First-principles data

formula & symmetry & system & theory & remark & result & experiment \\
\hline
Sn3Ge3As8 & R-3m & - & MACE-MPA-0 (machine-learned potential) & - & second-order elastic constant C$_{44}$ 9.66 GPa; VRH Poisson's ratio 0.407; longitudinal wave velocity of the polycrystalline aggregate 3.498 km/s; transverse acoustic velocity v$_T$ in polycrystalline form 1.385 km/s; Debye temperature from elastic constants 159.0 K & - \\
PtPdTi$_2$GeSi & #25 & - & DFT-PBE & - & ΔH$_f$ -0.77 eV per atom & - \\
tetragonal germanium disulfide & #122 & -1% biaxial strain in the (110) plane & DFT-PBEsol & - & conduction-band effective mass 0.80 m0 & - \\
Zr3Mo3Bi2 & R32 & -3% biaxial strain in the (0001) plane & DFT (LDA) & doubtful & density of states within about 0.2 eV of the Fermi energy 0.586 states/eV per atom & - \\
AuCu$_2$Zr & #225 & - & PBE+SOC & - & density of states within about 0.2 eV of the Fermi energy 0.598 states/eV per atom; ⟨v$_F$⟩ 4.306 10⁵ m/s & - \\
AlIn$_2$N$_3$ & #36 & +2.25% biaxial strain in the (100) plane & PBE+D4 & - & conduction-band effective mass 0.09 m0 & - \\
vacancy-ordered double perovskite potassium hexachlorotitanate & - & +1.6% uniaxial strain along [110] & B3LYP & - & theoretical energy band gap 3.74 eV & - \\
Sn$_8$AuPd & #21 & +1.12% shear strain between [001] and [100] & DFT-PBE & - & shearing stress 0.276 GPa & - \\
L11 CoPt & - & - & CHGNet 0.3.0 (machine-learned potential) & - & volume 13.6 Å^3/atom & CoPt (P4/mmm): volume 13.34 Å³/atom (diffraction) \\
WTi3N4 & P-3m1 & - & PET-MAD-S 1.6 (machine-learned potential) & - & lowest Γ-point phonon frequency excluding acoustic modes (imaginary reported as negative) 124.1 cm⁻¹ & - \\
Ni$_4$GeSi$_3$ & #6 & - & MACE-MPA-0 (machine-learned potential) & - & bulk modulus B$_0$ 157 GPa & - \\
OsCaS$_3$ & #140 & - & DFT-PBE & - & cell length a 5.892 Å; unit-cell edge length c 11.05 Å; D$_{calc}$ 5.654 g/cc; average distance from each atom to its closest neighbor 2.497 Å; minimum Os–neighbor distance d$_{min}$ 2.295 Å & - \\
Sn2LiAg3H4 & C2 & - & DFT-PBE & - & volume 15.3 Å^3/atom & - \\
Al$_3$NPAs & #156 & - & TPSS & doubtful: it includes the strain energy of another functional's geometry & ΔH$_f$ -0.55 eV per atom & - \\
Ni$_3$Co$_2$Si$_{10}$ & #166 & +0.8% biaxial strain in the (0001) plane & MACE-MPA-0 (machine-learned potential) & - & E$_{strain}$ 1.582 meV per atom; mean biaxial stress (tension positive) 2.355 GPa & - \\
Sr2TaSnO6 & P4/mmm & at 10 GPa & revPBE+SOC & - & density of states within about 0.2 eV of the Fermi energy 0.238 states/eV per atom & - \\
TiZrPbCaO$_6$ & #25 & - & DFT (LDA) & - & theoretical direct band gap 2.958 eV & - \\
NiPd$_2$PtGe$_4$ & #6 & -3% biaxial strain in the (001) plane & DFT-PBE & - & cell length a 5.521 Å; b-axis length 3.524 Å; unit-cell edge length c 6.409 Å; D$_{calc}$ 10.08 g/cc; average distance from each atom to its closest neighbor 2.452 Å; minimum first-shell coordination distance d$_{min}$ of Pd 2.424 Å & - \\
TaCuO$_3$ & #167 & - & mBJ & - & conduction-band effective mass 0.71 m0 & - \\
Si$_2$CGe & #25 & +4.5% shear strain between [100] and [001] & DFT-PBE & - & density of states within about 0.2 eV of the Fermi energy 0.142 states/eV per atom; E$_{strain}$ 9.679 meV per atom; shearing stress 4.294 GPa & - \\
Zn6S5Se & P3m1 & - & DFT-PBE & - & theoretical energy band gap 1.86 eV & - \\
moissanite-6H (silicon carbide) & - & started as P63mc & DFT-PBE & doubtful: it includes the strain energy of another functional's geometry & ΔH$_f$ -0.24 eV per atom & formation enthalpy -65.2 kJ/mol (6H, 298 K) \\
wurtzite SiGe & #186 & +2.4% uniaxial strain along [11-20], other dimensions held & DFT-PBEsol & without LO-TO splitting & ω$_{max}$(Γ) 397 cm⁻¹ & Si0.5Ge0.5 (diamond-type random alloy, Fd-3m): highest zone-centre phonon 490 cm⁻¹ (film, 300 K, Raman scattering) \\
Ga$_2$InAlO$_6$ & #146 & - & optB88-vdW & doubtful & m$_h$* (harmonic average over directions) 1.637 m0 & - \\
SnSiO$_4$ & #166 & - & WC & - & theoretical direct band gap 2.823 eV & - \\
PbGe$_5$C$_6$ & #156 & on the lattice of PbSi5C6 & PBEsol+D3 & - & m$_h$* (harmonic average over directions) 0.569 m0 & - \\
Sn$_3$ZrS$_8$ & #166 & - & DFT-r2SCAN & - & volume 23.8 Å^3/atom & - \\
AlScYN$_3$ & #156 & - & DFT-PBE & - & second-order elastic constant C$_{13}$ 86.97 GPa; second-order elastic constant C$_{33}$ 410.8 GPa; second-order elastic constant C$_{44}$ 113.0 GPa; VRH Poisson's ratio 0.258; longitudinal wave velocity of the polycrystalline aggregate 8.318 km/s; transverse acoustic velocity v$_T$ in polycrystalline form 4.753 km/s & - \\
HgEu$_2$Li$_2$ & #127 & - & PBE+U & - & largest single-site spin moment (m$_{max}$) 6.860 μB & - \\
Pb2HfTiO6 & Fm-3m & +2.25% biaxial strain in the (001) plane & DFT-r2SCAN & - & volume 13.4 Å^3/atom & - \\
In$_2$NP & #115 & - & DFT-PBEsol & - & bulk modulus B$_0$ 91 GPa & - \\
Cr$_2$NaK$_3$O$_8$ & #164 & - & DFT-PBE & - & ε(0) 10.8 & - \\